Compound  Space group  Functional  Remark  Enthalpy of formation [eV/atom]  experimental value
Ta$_2$Al$_3$  Fdd2, No. 43  MS2  doubtful: it includes the strain energy of another functional's geometry  -0.2  Ta2Al3 (phase not stated): formation enthalpy = -94.6 kJ/mol (298 K, Knudsen effusion mass spectrometry)
Hg$_3$S$_2$Se  P$\bar{4}$m2, No. 115  PBEsol  -  -0.2  -
CsMg2Cd2P3  P4mm  PBEsol  -  -0.4  -
ZrNiSi  Imma  SevenNet-l3i5 (machine-learned potential)  -  -0.8  -
Li$_2$LaAlTe$_4$  P2/m, No. 10  AM05  -  -0.9  -
lanthanum trialuminide  Pm$\bar{3}$m, No. 221  optB86b-vdW  -  -0.3  LaAl3 (P63/mmc): formation enthalpy = -176 kJ/mol (powder, direct calorimetry)
KInSe$_2$  P$\bar{3}$m1, No. 164  PET-OMAD-S (machine-learned potential)  -  -0.8  -
SrYB2O6  R-3  BLYP  -  -3.0  -
ZrTiAl$_6$  P4/mmm, No. 123  SCAN  doubtful: it includes the strain energy of another functional's geometry  -0.4  -
InGaSbP  Cm  PBEsol  -  -0.1  -
NbTi3Si4  Pmm2  vdW-DF3-opt2  doubtful: it includes the strain energy of another functional's geometry  -0.5  -
Hf$_2$Zr$_3$N$_4$  P$\bar{3}$m1, No. 164  vdW-DF-cx  doubtful: it includes the strain energy of another functional's geometry  -2.0  -